Task: estimate the revPBE result for LuTiTeO6 (space group P312, trigonal).
Answer: calculated bandgap energy 0.00 eV

Q: What does HSE06@PBE give for HfSiC2 (space group P63mc, hexagonal) (uniaxial strain ∥ [11-20]: -1.5%)?
A: The calculated bandgap energy is 1.69 eV.

Q: What does r²SCAN+rVV10 give for zirconium tungsten oxide (ZrWO5) (space group Pmc21, orthorhombic)?
A: The calculated bandgap energy is 1.32 eV.

Q: What does hybrid DFT (HSE06) give for titanium tin sulfide (TiSnS4) (space group P3m1, trigonal)?
A: The calculated bandgap energy is 1.20 eV.

Task: estimate the PBE0@PBE result for rubidium lead iodide (RbPb2I5) (space group I4/mcm, tetragonal).
Answer: calculated bandgap energy 3.37 eV

Q: What does DFT (LDA) give for In3Al3N5P (space group P3m1, trigonal) (biaxial ε∥ = +1.5%, (0001) plane)?
A: The calculated bandgap energy is 0.00 eV.

Task: estimate the DFT (r2SCAN) result for dicalcium cuprate (space group Immm, orthorhombic) (+1.2% shear, axes [001] and [100]).
Answer: calculated bandgap energy 0.00 eV
Experiment gives unstrained Ca2CuO3 (Immm) a band gap of 1.7 eV (electron spectroscopy).

Q: What does PW91 give for gallium aluminum indium phosphide (GaAlInP3) (space group P3m1, trigonal) (P3m1 chemical order, 50% hetero-pairs)?
A: The calculated bandgap energy is 1.35 eV.

Task: estimate the DFT (LDA) result for GeSi5N8 (space group I-4, tetragonal) (pressure: 8 GPa).
Answer: calculated bandgap energy 3.65 eV

Q: What does DFT (LDA) give for niobium iron antimonide half-Heusler?
A: The calculated bandgap energy is 0.49 eV.
Measurements on it find a band gap of 0.51 eV (at an unstated temperature, from high-temperature transport measurements).

Task: estimate the PBEsol+D3(BJ) result for Zn2SSe (space group R3m, rhombohedral).
Answer: calculated bandgap energy 1.68 eV

Q: What does DFT (LDA) give for WMoS3Te (space group P3m1, trigonal) (+0.75% shear, axes [1-100] and [0001])?
A: The calculated bandgap energy is 0.44 eV.

Q: What does DFT (LDA) give for cadmium tin sulfide (CdSn5S6) (space group Pm, monoclinic) (+1.5% equibiaxial strain in (010), other strain components zero)?
A: The calculated bandgap energy is 0.54 eV.

Q: What does DFT-PBE give for fluorite-type Al2Cu (+3% equibiaxial strain in (001), other strain components zero)?
A: The calculated bandgap energy is 0.00 eV.
Measurements on unstrained Al2Cu (Al2Cu type, I4/mcm) find a band gap of 0 eV (a metal, no gap).

Q: What does AM05 give for SnO2 (space group P42/nmc)?
A: The calculated bandgap energy is 0.56 eV.
Experiment gives SnO2 (P42/mnm) a band gap of 3.6 eV (n-type).

Q: What does HSE06@PBE give for CsCl-type NaBr (space group Pm-3m)?
A: The calculated bandgap energy is 4.10 eV.
In the lab, NaBr (NaCl structure, Fm-3m) shows a band gap of 7.5 eV (approximate value).

Task: estimate the PBE0@PBE result for a sheet of BiSbSe3.
Answer: calculated bandgap energy 1.74 eV

Q: What does PBE+D4 give for Hg2SSe (space group P-4m2, tetragonal)?
A: The calculated bandgap energy is 0.00 eV.

Task: estimate the HSE06@PBE result for Mg3CdZn2O6 (space group Cm).
Answer: calculated bandgap energy 3.15 eV

Q: What does DFT-PBE give for scandium indium aluminum nitride (Sc2InAl3N6) (space group Amm2, orthorhombic) (biaxial ε∥ = -2%, (001) plane)?
A: The calculated bandgap energy is 0.41 eV.

Q: What does rSCAN give for VNbO4 (space group P-421m) (spins ferromagnetic)?
A: The calculated bandgap energy is 0.00 eV.

Task: estimate the PBE0 result for tungsten molybdenum sulfide (WMoS4) (space group P-6m2, hexagonal).
Answer: calculated bandgap energy 2.16 eV
In experiments on WMoS4 (alloy, P63/mmc), the band gap is 1.4 eV (photoluminescence at ambient conditions).

Task: estimate the HSE06@PBE result for CdBiS2Cl (space group Pnma, orthorhombic) (-3% equibiaxial strain in (100), other strain components zero).
Answer: calculated bandgap energy 3.07 eV

Task: estimate the HSE06@PBE result for magnesium cadmium mercury sulfide (MgCdHg2S4) (space group Pmm2, orthorhombic) (using the MgCdHg2Se4 cell parameters).
Answer: calculated bandgap energy 1.28 eV

Q: What does optB88-vdW give for CdMgC2S6 (space group R-3)?
A: The calculated bandgap energy is 0.87 eV.

Q: What does DFT (LDA) give for W2Se3S (space group Pm, monoclinic)?
A: The calculated bandgap energy is 0.92 eV.

Task: estimate the hybrid DFT (HSE06) result for a sheet of silver(II) fluoride.
Answer: calculated bandgap energy 0.00 eV

Task: estimate the DFT-PBEsol result for molybdenum (space group Im-3m, cubic) (b.c.c. input cell).
Answer: calculated bandgap energy 0.00 eV
As measured, it has a band gap of 0 eV (a metal, no gap).

Q: What does HSE06@PBE give for Li6NBr3 (space group I4/m)?
A: The calculated bandgap energy is 3.36 eV.

Task: estimate the LAK result for YAgOS (space group I-4m2, tetragonal).
Answer: calculated bandgap energy 0.68 eV

Task: estimate the LAK result for Bi3SbTe6 (space group R3m, rhombohedral).
Answer: calculated bandgap energy 0.43 eV

Task: estimate the HSE06@PBE result for zinc hafnium tin oxide (Zn2HfSnO6) (space group R3, rhombohedral).
Answer: calculated bandgap energy 4.27 eV